compound; symmetry; case; theory; remark; result; experimental value
Al3PAs2; Imm2; -; PBEsol; -; "lattice constant a 3.965 Å; lattice constant b 11.89 Å; lattice constant c 5.607 Å; density 3.288 g/cm³; mean distance to the nearest neighbour 2.400 Å"; -
cubic CaF₂ (calcium fluoride); Fm3̄m, cubic; -0.5% [001] uniaxial strain; GW (G0W0@PBE); -; calculated smallest direct gap 10.70 eV; unstrained CaF2 (Fm-3m): smallest direct gap 12.1 eV (far-UV reflectance)
L10 NiFe; P4/mmm; +0.5% uniaxial strain along [100]; optB88-vdW; -; "density of states within about 0.2 eV of the Fermi level 0.632 states/eV per atom; mean Fermi velocity 4.701 10⁵ m/s; spin polarisation near the Fermi level -43.74 %; largest spin moment on one atom 2.574 μB; energy relative to the unstrained cell 0.231 meV/atom; uniaxial stress, positive in tension 1.133 GPa"; unstrained Fe0.5Ni0.5 (alloy, Fm-3m): ordered moment 2.6 μB (for Fe, neutron diffraction and magnetometry)
orthorhombic LuVGe₄; F222, orthorhombic; -; PBEsol; -; density of states within about 0.2 eV of the Fermi level 0.447 states/eV per atom; -
B2 GdMg; Pm3̄m, cubic; -; PBEsol; -; magnetic moment 3.81 μB/atom; net moment 2.5 μB/atom (roughly, the net moment of a canted state, at a low temperature, by magnetisation measurements)
orthorhombic Al₂NAs; Pmn2₁, orthorhombic; -1% [100] uniaxial strain; PET-MAD-S 1.6 (machine-learned potential); -; volume 15.4 Å³/atom; -
monoclinic ordered BaHg₀.₅Zn₀.₅O₂; P2, monoclinic; biaxially strained by +3% in the (100) plane; PBE; doubtful; energy relative to the unstrained cell 9.714 meV/atom; -
monoclinic LaYCo₄P₄; C2/m, monoclinic; biaxially strained by -1% in the (001) plane; PBE; -; volume 14.5 Å³/atom; -
tetragonal ordered Ba₀.₅Ca₀.₅SnO₃; P4/mmm, tetragonal; biaxially strained by -1.6% in the (001) plane; rigid-ion Morse (force field); -; volume 13.2 Å³/atom; -
PbSb2O6-type CaSb2O6; P-31m; +1.6% biaxial strain in the (10-10) plane; PBEsol; -; electron effective mass 0.39 m_e; -
cubic VNiSi; F4̄3m, cubic; -; PBE; -; "density of states within about 0.2 eV of the Fermi level 1.323 states/eV per atom; mean Fermi velocity 1.348 10⁵ m/s; spin polarisation near the Fermi level 84.22 %; largest spin moment on one atom 0.792 μB"; -
monoclinic CoNiGeS₄; Cm, monoclinic; -; PBEsol; -; calculated band gap 0.00 eV; -
InSe (indium monoselenide); -; atomically thin sheet; PBE; -; mean in-plane Young's modulus of the sheet 47.07 N/m; -
rhombohedral ordered Cd₀.₅Zn₀.₅S₀.₅Se₀.₅; R3m, rhombohedral; biaxially strained by -1% in the (0001) plane; PBEsol; -; "energy relative to the unstrained cell 1.502 meV/atom; mean in-plane stress, positive in tension -1.038 GPa"; -
rhombohedral Fe₂RuNi; R3̄m, rhombohedral; -; vdW-DF-cx; doubtful: it includes the strain energy of another functional's geometry; formation energy 0.13 eV/atom; -
trigonal ordered Mg₀.₅Zn₀.₅O; P3m1, trigonal; P3m1 chemical order, 33% hetero-pairs; SevenNet-l3i5+D3(BJ) (machine-learned potential); -; formation energy -2.08 eV/atom; -